{"compound": "SrFe4Sb12", "space_group": "Im-3", "method": "DFT (r2SCAN)", "bulk modulus B_0 [GPa]": 63, "experiment": "bulk modulus 91 GPa (filled skutterudite, 300 K, high-pressure synchrotron powder XRD)"}
{"compound": "Li2SnSe3", "space_group": "#9", "method": "r2SCAN+rVV10", "bulk modulus B_0 [GPa]": 30}